Calculated properties

DFT (r2SCAN) predicts that PdAg (Fddd) has a DOS within ~0.4 eV of EF of 0.441 states/eV per atom.

Stillinger-Weber (force field) gives Hg3ZnS2Te2 (Pmm2) ((001) in-plane biaxial strain of -2.4%) a softest optical mode frequency at q = 0 (negative if unstable) of 38.92 cm⁻¹.

DFT (r2SCAN) predicts that Hf6CNO (P312) (-4.5% uniaxial strain parallel to [1-100]) has a calculated band-gap energy of 0.00 eV.

TM gives CdZnSSe (Cm) a calculated band-gap energy of 1.14 eV. Measurements on Cd0.5Zn0.5S0.5Se0.5 (wurtzite, P63mc) find a band gap of 2.45 eV (film, 300 K, optical transmission).

rVV10 predicts that Bi2STeSe (P2/m) has a bulk modulus B of 36 GPa.

DFT (PBEsol) gives ScAgIn (Amm2) an aggregate shear-wave velocity VS of 2.365 km/s and an elastic Debye temperature θD of 288.6 K.

AM05 gives NiAlGe (F-43m) (at 16 gigapascals) a softest optical mode frequency at q = 0 (negative if unstable) of 258.5 cm⁻¹.

DFT (PBEsol) predicts that rocksaline MgMoN2 (+1.6% [11-20] uniaxial strain, lateral dimensions fixed) has a strain-induced change in total energy of 3.848 meV/atom and a tension-positive uniaxial stress of 8.562 GPa.